First-principles data

Crystal, Symmetry, System, Functional, Remark, Result, lab value
NiO, R-3m, "neutral Ni vacancy, 28-atom cell", PBE+U, -, net spin moment of the cell 0.000 μB; largest spin moment on one atom 1.679 μB, -
SrCa5, C2/m, -, PET-OMat-S (machine-learned potential), -, volume 44 Å³/atom, -
monoclinic GaAl₂Li₃O₆(010), C2/m, 8.5 Å thick film, PBE, doubtful: it includes the strain energy of another functional's geometry, surface energy 1.9 J/m2, -
cubic Ir₂P, Fm3̄m, "B_P center, on 1 of 8 sublattice sites", PET-MAD-S 1.6 (machine-learned potential), -, substitution energy 1.6 eV, -
orthorhombic CuMg₆Sb, Amm2, -, r²SCAN, -, lattice constant a 4.925 Å; lattice constant b 6.134 Å; lattice constant c 11.26 Å, -
CuPt-ordered In₀.₅Al₀.₅P(112̄0), -, 6.0 Å thick film, PBE0@PBE, -, ionization potential 6.2 eV, -
cubic BaF₂, -, "Cs_Ba center, doped with 12.5% cesium", BLYP, -, net spin moment of the cell 1 μB; largest spin moment on one atom 0.073 μB, -
rhombohedral ordered Mg₀.₅Cd₀.₅S, R3̄m, -, LDA, -, theoretical widest gap near the Fermi level 1.143 eV; theoretical gap between filled and empty levels 1.143 eV, -
orthorhombic Sb₂SSeI₂, Pmc2₁, -, MACE-MPA-0+D3(BJ) (machine-learned potential), -, lowest optical phonon at the zone centre (negative if imaginary) 23.49 cm⁻¹, -
hexagonal WHfN₂, P6̄m2, -, PET-OMat-S (machine-learned potential), -, lowest optical phonon at the zone centre (negative if imaginary) 125.7 cm⁻¹, -
tetragonal NiRu(110), P4/mmm, 9.1 Å thick film, SevenNet-l3i5 (machine-learned potential), -, surface energy 2.2 J/m2, -
monoclinic SnZrSe₄, P2/m, -, PET-OMat-S (machine-learned potential), doubtful: it includes the strain energy of another functional's geometry, formation energy -0.8 eV/atom, -
monoclinic Sn₃ZrS₈, C2/m, "sheet, 1L", r²SCAN+D3(BJ), -, mean distance to the nearest neighbour 2.563 Å; height between the outermost atoms 2.987 Å; lattice constant a 3.659 Å; lattice constant b 12.73 Å, -
hexagonal Hf₅Si₃, P6₃/mcm, "neutral Vac_Hf center (15-fold site), simulation box of 32 atoms", PBE, -, density of states within about 0.4 eV of the Fermi level 0.518 states/eV per atom, -
trigonal ordered In₀.₅Ga₀.₅N, P3m1, "neutral Vac_Ga center (site 1 of 2), simulation box of 32 atoms", HSE06+D3(BJ), doubtful, theoretical widest gap near the Fermi level 0.933 eV, "In0.5Ga0.5N (alloy, wurtzite, P63mc): band gap 1.75 eV (film, 295 K, optical absorption)"
hexagonal Hg₂La(112̄0), P6/mmm, 12.5 Å thick film, r²SCAN+D4, -, work function 3.9 eV, -
trigonal SnTiS₂Se₂, P3m1, -, r²SCAN+D3(BJ), -, lattice constant a 3.622 Å; lattice constant c 12.05 Å, -
monoclinic KSbSe₂(001), P2/c, 12.5 Å thick film, HSE06@PBE, -, theoretical smallest direct gap 1.815 eV, -
cubic PdTeSe, P2₁3, -, MACE-MPA-0 (machine-learned potential), -, energy of mixing from PdSe2 and PdTe2 in the Pa-3 structure -14.98 meV/atom, -
tetragonal Co₂CaAs₂, I4/mmm, -, PBEsol, -, lattice constant a 3.961 Å; lattice constant c 10.10 Å; density 6.449 g/cm³; mean distance to the nearest neighbour 2.466 Å; shortest distance between two atoms 2.305 Å, "c = 10.273 Å (ThCr2Si2-type collapsed tetragonal, x-ray diffraction)"
cubic ordered CuI₀.₂₅Cl₀.₇₅, P4̄3m, -, SCAN, -, hole mass (harmonic mean over directions) 0.787 m_e, -
trigonal LuLaO₃(112̄0), P3m1, 7.5 Å thick film, SevenNet-l3i5 (machine-learned potential), -, surface energy 0.9 J/m2, -
Bi2Te3, -, "Si substituting for Bi in a sheet, 25% Si", SCAN, -, work function 5.0 eV, -
orthorhombic Ti₃CN₂, Cmmm, -, r²SCAN, -, volume 10 Å³/atom, -